{"formula": "LiTlCdSe₃(010)", "sg": "Cm", "case": "atoms: as cut", "xc": "r2SCAN+rVV10", "semilocal ionization energy [eV]": 5.40, "χ (semilocal DFT) [eV]": 4.47}
{"formula": "chalcopyrite CuGaS2", "sg": "I-42d", "case": "(101) surface", "xc": "r2SCAN+rVV10", "semilocal ionization energy [eV]": 5.33, "χ (semilocal DFT) [eV]": 4.05}
{"formula": "CsSbCl4", "sg": "P2/c", "case": "(010) surface", "xc": "r2SCAN+rVV10", "semilocal ionization energy [eV]": 6.62, "χ (semilocal DFT) [eV]": 2.97}
{"formula": "cubic SrTiO3", "sg": "Pm-3m", "case": "(110) surface", "xc": "r2SCAN+rVV10", "semilocal ionization energy [eV]": 6.44, "χ (semilocal DFT) [eV]": 4.17, "experimental value": "SrTiO3 (Pm-3m): electron affinity 3.9 eV; SrTiO3 (cubic perovskite, Pm-3m): ionisation energy 7.5 eV ((001) face, photoelectron spectroscopy)"}